Simulation summary

[WC] wurtzite ZnTe (No. 186): theoretical smallest direct gap = 0.965 eV [measured: ZnTe (P63mc): band gap 2.3 eV (nanostructure, micro-photoluminescence of single nanowires at room temperature)]